DFT results

Q: What does GGA-PBEsol give for ordered Ga0.75Al0.25As in Cm?
A: The lattice constant a is 13.20 Å, the lattice constant b is 8.030 Å and the lattice constant c is 9.578 Å.

Q: What does GGA-PBEsol give for C_N in TiMoN in C2/c (1/10 substitution)?
A: The lattice constant a is 5.927 Å, the lattice constant b is 8.118 Å, the lattice constant c is 4.141 Å, the mean distance from the doped site to its 6 nearest neighbours is 2.081 Å and the change in volume per atom is 0.790 %.

Q: What does GGA-PBEsol give for LiInTe2 in P3m1?
A: The lattice constant a is 4.505 Å and the lattice constant c is 7.276 Å.

Task: estimate the r²SCAN result for Hg_Mg (site 3 of 3) in ordered MgSe0.4Te0.6 in C2/m (1/15 substitution).
Answer: lattice constant a 7.082 Å, lattice constant b 4.088 Å, lattice constant c 16.85 Å, mean distance from the doped site to its 6 nearest neighbours 2.968 Å and change in volume per atom 1.204 %

Q: What does GGA-PBE give for Ag_Pt in CoPtAl2 in P4/mmm (1/8 substitution)?
A: The lattice constant a is 2.995 Å, the lattice constant c is 5.936 Å, the mean distance from the doped site to its 14 nearest neighbours is 2.820 Å and the change in volume per atom is 0.540 %.

Task: estimate the GGA-PBEsol result for BAlAsSb in Pmm2.
Answer: lattice constant a 3.781 Å, lattice constant b 3.846 Å and lattice constant c 5.668 Å

Q: What does GGA-PBEsol give for vacancy-ordered double perovskite Cs2WCl6 in Fm-3m?
A: The lattice constant a is 10.14 Å.
Measurements on it find a = 10.245 Å (293 K, diffraction).

Task: estimate the GGA-PBE result for ordered GaP0.5Sb0.5 in R3m.
Answer: lattice constant a 4.151 Å and lattice constant c 40.72 Å

Q: What does GGA-PBEsol give for Li2IrReO6 in R3?
A: The lattice constant a is 5.063 Å and the lattice constant c is 13.32 Å.

Q: What does GGA-PBE give for Cd_Ag (site 2 of 2) in ε-Ag3Sn in Pmmn (1/24 substitution)?
A: The lattice constant a is 4.868 Å, the lattice constant b is 6.107 Å, the lattice constant c is 5.272 Å, the mean distance from the doped site to its 12 nearest neighbours is 3.052 Å and the change in volume per atom is 0.840 %.

Q: What does GGA-PBEsol give for Ga_Sb (site 2 of 2) in Au3Sb4Sn2 in P-3m1 (with 6.25% gallium)?
A: The lattice constant a is 4.779 Å, the lattice constant c is 11.47 Å, the mean distance from the doped site to its 4 nearest neighbours is 2.799 Å and the change in volume per atom is -1.007 %.

Task: estimate the GGA-PBEsol result for fluorite CdF2 in Fm-3m.
Answer: lattice constant a 5.384 Å, density 6.402 g/cm³, mean distance to the nearest neighbour 2.331 Å and shortest distance between two atoms 2.331 Å
In experiments on CdF2 (Fm-3m), a = 5.39 Å (cF12) and the density is 6.33 g/cm³ (298 K).

Q: What does GGA-PBEsol give for RbBC7 in Amm2?
A: The lattice constant a is 5.599 Å, the lattice constant b is 5.057 Å, the lattice constant c is 8.753 Å, the density is 2.417 g/cm³, the mean distance to the nearest neighbour is 1.628 Å and the mean distance from Rb to its 12 nearest neighbours is 3.165 Å.

Q: What does r²SCAN give for Nb3W3C5 in Cm?
A: The lattice constant a is 5.415 Å, the lattice constant b is 9.404 Å, the lattice constant c is 5.366 Å, the density is 11.52 g/cm³, the mean distance to the nearest neighbour is 2.121 Å and the β of the conventional cell is 110.0 °.

Q: What does GGA-PBEsol give for Ni substituting for Cu in Co5Cu in P-62m (16.7% Ni)?
A: The lattice constant a is 4.261 Å, the lattice constant c is 3.996 Å, the mean distance from the doped site to its 12 nearest neighbours is 2.445 Å and the change in volume per atom is -0.199 %.

Task: estimate the GGA-PBE result for tetragonal MoO2.
Answer: lattice constant a 4.670 Å and lattice constant c 3.201 Å
In experiments on it, a = 4.847, c = 2.814 Å (diffraction).